Computed values

## lithium indium oxide (P4/mmm), at 5 GPa
vdW-DF2 results
remark: without LO-TO splitting
highest phonon wavenumber at q = 0 (without LO–TO splitting): 640 cm⁻¹

## tin monoxide (Pmn2_1)
HSE06@PBE results
calculated smallest valence-to-conduction band gap at the same k-point: 2.556 eV
measured: SnO (P4/nmm): smallest direct gap = 2.5 eV

## BiTeF (P63mc)
PET-MAD-S 1.6+D3(BJ) (machine-learned potential) results
frequency of the lowest Γ-point optical mode (negative values denote imaginary frequencies): 12.32 cm⁻¹

## Mn2FePd3 intermetallic (Cmmm)
LDA results
remark: doubtful
density of states within about 0.2 eV of the Fermi energy: 1.525 states/eV per atom
spin polarisation of the electronic states near the Fermi level: 36.69 %
highest spin moment of any atom: 3.039 μB

## HfCo4Al8 intermetallic (I4/mmm)
LDA results
remark: doubtful: it includes the strain energy of another functional's geometry
E_f: -0.54 eV/atom

## ordered CaTe0.5Se0.5 (P4mm), P4mm order with 33% unlike pairs
PBE+D3(BJ) results
energy relative to the P4/nmm ordering: 3.182 meV atom⁻¹

## selenium (P3_121), +3% biaxial strain in the (0001) plane, other dimensions held
r2SCAN+rVV10 results
calculated smallest valence-to-conduction band gap at the same k-point: 1.369 eV
measured: unstrained Se (P3221): smallest direct gap = 1.95 eV (at an unstated temperature)

## Rb2GeSe3 (C2/m), +3% biaxial strain in the (001) plane
PBEsol results
calculated VBM–CBM gap: 1.50 eV

## Pb5S2Se3 (R-3m)
HSE06 results
calculated smallest valence-to-conduction band gap at the same k-point: 0.901 eV

## Gd5Zn2Sn intermetallic (I4/mcm)
PBE+U results
E_f: -0.36 eV/atom

## silver chloride (P6_3mc)
PBEsol results
V/N: 25.4 Å³/atom
measured: AgCl (Fm-3m): volume = 21.33 Å³/atom (diffraction)

## diamond-cubic germanium (Fd-3m)
TPSS results
V/N: 23.8 Å³/atom
measured: volume = 22.64 Å³/atom (298 K, diffraction)

## AlGaPSb (Pmm2)
PBE results
remark: doubtful: the gap is so narrow that the bands may be inverted
electron band mass: 0.15 m₀

## Zr3CN (R-3), +0.8% uniaxial strain along [0001]
r2SCAN results
mean transverse strain ε_trans: -0.190 %

## Ti2CN (C2/m), R-3m order
PBEsol results
density of states within about 0.4 eV of the Fermi energy: 0.310 states/eV per atom
energy relative to the C2/m ordering: 2.156 meV atom⁻¹

## Pt7Cu intermetallic (Fm-3m)
GFN1-xTB (tight binding) results
modulus of rigidity (Hill average): 8.03 GPa
Young's modulus (Voigt–Reuss–Hill average): 23.73 GPa
second-order elastic constant C11: 202.2 GPa
second-order elastic constant C12: 160.3 GPa
second-order elastic constant C44: 3.67 GPa
Poisson's ratio (Hill): 0.477

## ordered Sn0.5Si0.5O2 (Cmmm)
WC results
calculated VBM–CBM gap: 2.12 eV

## ordered Cd0.5Zn0.5S (Cm)
LDA results
V/N: 21.4 Å³/atom

## ZnGa4 intermetallic (Ccce), on the lattice of AuGa4
PBE results
density of states within about 0.4 eV of the Fermi energy: 0.404 states/eV per atom

## ScSi2NbTe8 (Cm), -2.25% uniaxial strain along [010], other dimensions held
PBEsol results
mean nearest-neighbour distance: 2.672 Å
min. Si–1NN distance: 2.589 Å
longest Si bond length in the first coordination shell: 2.724 Å

## GaIn2P2Sb (P3m1)
PET-MAD-S 1.6 (machine-learned potential) results
frequency of the lowest Γ-point optical mode (negative values denote imaginary frequencies): 37.46 cm⁻¹

## SbGaAs2 (P-4m2)
LDA results
density of states within about 0.2 eV of the Fermi energy: 0.478 states/eV per atom
mean carrier speed at the Fermi energy: 5.175 10⁵ m/s

## TaNbC (tantalum niobium carbide) (P3m1)
PET-OMat-S (machine-learned potential) results
modulus of rigidity (Hill average): 101.5 GPa
Young's modulus (Voigt–Reuss–Hill average): 263.9 GPa
second-order elastic constant C11: 401.5 GPa
second-order elastic constant C12: 113.7 GPa
second-order elastic constant C13: 132.7 GPa
second-order elastic constant C33: 419.1 GPa

## BaPb3V4O12 (barium lead vanadium oxide) (R-3)
PBE+U results
highest spin moment of any atom: 1.010 μB